| formula | space group | system | experiment | functional | remark | result |
|---|---|---|---|---|---|---|
| Sb<sub>2</sub>SeTe<sub>2</sub> | - | isolated sheet, under an in-plane biaxial strain of -3% | - | HSE06 hybrid DFT | doubtful | ionization energy 4.68 eV |
| ilmenite TiFeO<sub>3</sub> | R-3 | - | a = 5.087, c = 14.042 Å (ilmenite), density 4.7 g/cm³ (ilmenite, from specific gravity) | DFT (PBE) | - | lattice constant a 5.084 Å; lattice constant c 14.10 Å; density 4.790 g/cm³; mean distance to the nearest neighbour 1.935 Å; shortest distance from O to its first shell of neighbours 1.903 Å; longest distance from O to its first shell of neighbours 2.162 Å |
| TiCr<sub>2</sub>Ga<sub>6</sub> | C222 | - | - | SevenNet-l3i5 (machine-learned potential) | - | lowest optical phonon at the zone centre (negative if imaginary) 48.26 cm⁻¹ |
| RuCo<sub>2</sub>Si<sub>6</sub> | P-3m1 | -3% uniaxial deformation along [0001] | - | DFT (PBEsol) | - | density of states within about 0.2 eV of the Fermi level 0.388 states/eV per atom; energy relative to the unstrained cell 7.492 meV/atom; uniaxial stress, positive in tension -6.222 GPa |
| AuGaAl | F-43m | - | - | SCAN | doubtful: it includes the strain energy of another functional's geometry | formation energy -0.55 eV per atom |
| tetragonal CsO<sub>2</sub> | I4/mmm | +1% (001) biaxial strain | - | r2SCAN meta-GGA | - | density of states within about 0.2 eV of the Fermi level 2.307 states/eV per atom; mean Fermi velocity 0.924 10⁵ m/s; energy relative to the unstrained cell 0.789 meV/atom; mean in-plane stress, positive in tension 0.540 GPa |
| Ca<sub>2</sub>N | R-3m | - | plasma energy 2.78 eV (Drude-Lorentz fit to reflectivity) | DFT-LDA | - | density of states within about 0.2 eV of the Fermi level 0.301 states/eV per atom; mean Fermi velocity 4.522 10⁵ m/s; Drude plasma energy (mean over directions) 2.748 eV; Drude plasma energy (in the basal plane) 3.286 eV; Drude plasma energy (along c) 1.029 eV; resistivity times mean free path, ρλ (mean over directions) 31.02 10⁻¹⁶ Ω m² |
| orthorhombic tridymite (SiO<sub>2</sub>) | C222<sub>1</sub> | -2% (001) biaxial strain | - | MACE-MPA-0 (machine-learned potential) | - | energy relative to the unstrained cell 2.463 meV/atom; mean in-plane stress, positive in tension -1.329 GPa |
| Rb<sub>3</sub>HI<sub>2</sub> | P4/mmm | - | - | r2SCAN+D3(BJ) | doubtful: it includes the strain energy of another functional's geometry | formation energy -1.26 eV per atom |
| ordered In<sub>0.6</sub>Sc<sub>0.4</sub>N | R-3m | - | - | DFT (PBEsol) | - | formation energy -0.95 eV per atom |
| anti-PbCl2-type Cs<sub>2</sub>Se | - | - | - | PET-OMAD-S (machine-learned potential) | - | volume 42.3 Å³ per atom |
| hexagonal InVP₂Br₂ | P-6m2 | ε_[1-100] = -1%, uniaxial | - | PBE+D3(BJ) | - | mean transverse strain 0.309 % |
| TiZrN2 | P-6m2 | +1% biaxial strain in the (10-10) plane | - | DFT-LDA | - | density of states within about 0.2 eV of the Fermi level 0.279 states/eV per atom; mean Fermi velocity 5.228 10⁵ m/s; energy relative to the unstrained cell 3.815 meV/atom; mean in-plane stress, positive in tension 6.035 GPa |
| Co<sub>4</sub>Hf<sub>4</sub>Si<sub>7</sub> | I4/mmm | -1% (001) biaxial strain | - | DFT (PBE) | - | strain normal to the (001) plane 0.507 % |
| hollandite KIr<sub>4</sub>O<sub>8</sub> | I4/m | -3% (001) biaxial strain, out-of-plane dimension fixed | - | DFT (PBE) | - | mean distance to the nearest neighbour 2.050 Å; shortest distance from Ir to its first shell of neighbours 1.945 Å; longest distance from Ir to its first shell of neighbours 2.072 Å |
| VTiCoSi2 | I-4m2 | - | - | PET-OMat-S (machine-learned potential) | - | volume 14.1 Å³ per atom |
| Zn4GeSi3N8 | P-4 | - | - | DFT-LDA | - | lattice constant a 4.418 Å; lattice constant c 8.408 Å; density 5.368 g/cm³; mean distance to the nearest neighbour 1.817 Å |
| WSTe | Cm | -2.4% uniaxial deformation along [100] | - | PBE+D3(BJ) | - | longest distance from S to its first shell of neighbours 2.441 Å; mean transverse strain 0.244 % |
| YSi | Fm-3m | - | YSi (Cmcm): band gap 0 eV (metallic, no gap) | DFT (PBE) | - | calculated band gap 0.00 eV |
| Al4Se3S | P3m1 | - | - | DFT-LDA | - | formation energy -0.81 eV per atom |
| Mg₂PBr | No. 160 | lattice parameters set to Mg₂AsBr values | - | SevenNet-0+D3(BJ) (machine-learned potential) | - | bulk modulus 21 GPa |
| Co2Cu2Al | Imm2 | -0.5% uniaxial strain along [100] | - | DFT (PBEsol) | - | volume 11.3 Å³ per atom |
| rock-salt GdN | - | - | - | PET-OMat-S (machine-learned potential) | without LO-TO splitting | highest zone-center phonon 71 cm⁻¹ |
| BaCaF4 | R-3m | - | - | DFT (PBEsol) | - | lattice constant a 4.129 Å; lattice constant c 19.96 Å; density 4.282 g/cm³; mean distance to the nearest neighbour 2.407 Å; shortest distance from Ba to its first shell of neighbours 2.596 Å; longest distance from Ba to its first shell of neighbours 2.662 Å |
| Li<sub>2</sub>SrGeS<sub>4</sub> | I-42m | +0.8% (001) biaxial strain | unstrained Li2SrGeS4 (I-42m): volume 20.73 Å³/atom (293 K, diffraction) | DFT-LDA | - | volume 19.9 Å³ per atom |
| Na<sub>2</sub>ReCl<sub>6</sub> | Fm-3m | - | - | DFT (PBEsol) | - | density 3.378 g/cm³; mean distance to the nearest neighbour 2.573 Å; lattice constant a 9.564 Å; mean distance from the Na site to its 12 nearest neighbours 3.382 Å |
| wolframite-type MgWO<sub>4</sub> | P2/c | +0.8% (100) biaxial strain | - | PET-OMat-S+D3(BJ) (machine-learned potential) | - | energy relative to the unstrained cell 1.118 meV/atom; mean in-plane stress, positive in tension 1.982 GPa |
| WMoS<sub>2</sub>Se<sub>2</sub> | - | isolated sheet | - | GFN1-xTB (tight binding) | without LO-TO splitting | highest zone-center phonon 404 cm⁻¹ |
| Mg<sub>2</sub>ZnO<sub>3</sub> | P-3m1 | +1% uniaxial deformation along [0001] | - | DFT-LDA | - | volume 9.3 Å³ per atom |
| ZrCrN2 | P4/mmm | - | - | PET-OMat-S (machine-learned potential) | - | shear modulus (Hill average) 125.7 GPa; Young's modulus (Hill average) 312.2 GPa; elastic constant C11 369.2 GPa; elastic constant C12 124.6 GPa; elastic constant C13 101.9 GPa; elastic constant C33 420.6 GPa |
| LuGa2AlO6 | Cm | +1.5% biaxial strain in the (001) plane | - | DFT (PBE) | - | lattice constant a 12.91 Å; lattice constant b 3.205 Å; lattice constant c 5.918 Å; density 6.088 g/cm³; mean distance to the nearest neighbour 1.877 Å; shortest distance from O to its first shell of neighbours 1.763 Å |
| Lu | Fm-3m | - | Lu (hcp, P63/mmc): shear modulus 27.2 GPa, Young's modulus 68.4 GPa (300 K) | DFT (PBEsol) | - | density of states within about 0.2 eV of the Fermi level 1.371 states/eV per atom; mean Fermi velocity 3.699 10⁵ m/s; shear modulus (Hill average) 28.85 GPa; Young's modulus (Hill average) 71.90 GPa; elastic constant C11 74.82 GPa; elastic constant C12 33.44 GPa |